Simulation summary

| crystal | symmetry | system | theory | remark | result | experiment |
|---|---|---|---|---|---|---|
| NiPdSi₂ (001) | P2₁/m | ISPIN = 1 | r²SCAN | - | specific surface energy 1.53 J/m² | - |
| Na₆In₅SnSb₆ (0001) | P31m | - | the study of adsorption in HSE06+D4 (starting from r2SCAN's structures) | - | adsorption energy ΔE_H calculated with HSE06+D4 0.151 eV | - |
| FeTi₄S₈ | C2/m | - | r²SCAN | - | mean atomic volume 18.0 Å^3/atom | volume 17.82 Å³/atom (diffraction) |
| wurtzite cobalt(II) oxide | P6₃mc | - | HSE06 | - | theoretical min. direct gap 2.22 eV; calculated density 5.22 g cm⁻³; formation energy with respect to competing phases -128 meV/atom | CoO (Fm-3m): density 6.438 g/cm³ (298 K) |
| Sr₃GaN₃ | P6₃/m | - | HSE06 | - | theoretical E_gap 1.43 eV | - |
| TlTeF₅ | Pnma | - | HSE06 | - | theoretical E_gap 5.78 eV | - |
| ordered ScSe₀.₂₅S₀.₇₅ | Cmmm | interstitial N atom | r²SCAN | - | N–host binding energy for a single guest atom 0.27 eV; relaxation volume of one N interstitial 17.9 Å^3; M_tot(host cell + one N atom) − M_tot(host cell) 0.00 μ_B | - |
| monoclinic LiYO₂ (121) | P2₁/c | - | r²SCAN | - | specific surface energy 0.99 J/m² | - |
| Ti3Sn7O20 | Cmmm | - | HSE06 | - | theoretical E_gap 3.75 eV | - |
| Pd₄AlSb (114) | Pnma | - | r²SCAN | - | electron work function 4.72 eV | - |
| Mg₂ZnO₃ | P3̄m1 | - | HSE06 | - | theoretical min. direct gap 5.11 eV | - |
| La₃₂N₃₁Te | Pm3̄m | - | r²SCAN | - | calculated density 6.80 g cm⁻³; formation energy with respect to competing phases 54 meV/atom; cohesive energy 5.81 eV per atom; Fermi-level density of states 0.08 per eV per atom | - |
| PdRh₂Te₆ | C2/m | - | r2SCAN+rVV10 | - | shear modulus μ 26 GPa; elastic modulus 68 GPa | - |
| AgMg2AlS4 | Pmn21 | (230) surface | r2SCAN+rVV10 | - | specific surface energy 0.66 J/m² | - |
| Pr₂PdO₄ | Cmce | - | HSE06 | 4f levels left out | theoretical min. direct gap 1.53 eV | - |
| ErFeB | P4/nmm | - | r2SCAN+rVV10 | - | enthalpy of formation -0.35 eV per atom | - |